Computed values

Cs$_2$MgH$_4$ [I4/mmm], (100) biaxial strain, ε = -2.4%
functional: MACE-MPA-0 (machine-learned potential)
volume per atom: 18.8 A^3/atom
experiment: unstrained Cs2MgH4 (Pnma): volume = 23.59 Å³/atom (diffraction)

VB$_3$ [R-3m]
functional: DFT (PBEsol)
elastic modulus C$_{33}$: 263.0 GPa
elastic modulus C$_{44}$: 222.1 GPa
Poisson's ratio ν$_H$ in the Hill approximation: 0.206
polycrystalline longitudinal sound velocity: 10.80 km s⁻¹
S-wave velocity of the polycrystalline material: 6.567 km s⁻¹
θ$_D$ from elastic constants: 1070 K

In$_4$GaP$_5$ [I-4]
functional: rev-vdW-DF2
computed minimum direct band gap: 0.479 eV
experiment: Ga0.2In0.8P (alloy, F-43m): band gap = 1.54 eV (single crystal, 300 K, direct, absorption)

YRhC2 [Amm2], +2% uniaxial strain along [010], other dimensions held
functional: LDA+SOC
electronic DOS in a window of about ±0.2 eV centered on the Fermi energy: 0.201 states/eV per atom

Sn$_2$S$_3$Se [Ima2], (001) biaxial strain, ε = -3%
functional: DFT-LDA
computed minimum direct band gap: 0.232 eV

NaGaSe2 [R-3m]
functional: PET-OMAD-S (machine-learned potential)
compression modulus: 46 GPa

SrYPtGa [Amm2]
functional: r2SCAN-L
formation energy: -0.77 eV/atom

HfTa$_2$Nb$_2$ [C2/m]
functional: mBEEF
formation energy: 0.05 eV/atom

MgGeN$_2$ (magnesium germanium nitride) [I-42d], under 9 GPa pressure
functional: PET-OMat-S (machine-learned potential)
volume per atom: 11.4 A^3/atom

NbW$_4$RuC$_6$ [P-6m2]
functional: r2SCAN meta-GGA
remark: doubtful
λ$_{ep}$: 0.540

MnCdTe$_2$ [P-4m2]
functional: r2SCAN meta-GGA
highest Γ-point phonon frequency of the simulation cell: 184.5 cm^-1
maximum site-projected spin moment: 4.572 μ_B
enthalpy of mixing ΔH$_{mix}$ from the F-43m end members CdTe and MnTe: -10.79 meV/atom

Fe$_2$As$_2$O$_7$ [C2/m]
functional: PET-OMat-S (machine-learned potential)
remark: doubtful: it relaxed to a cell whose proportions differ from the given one's by over 8%
lowest optical phonon frequency at Γ (imaginary shown as negative): -98.41 cm^-1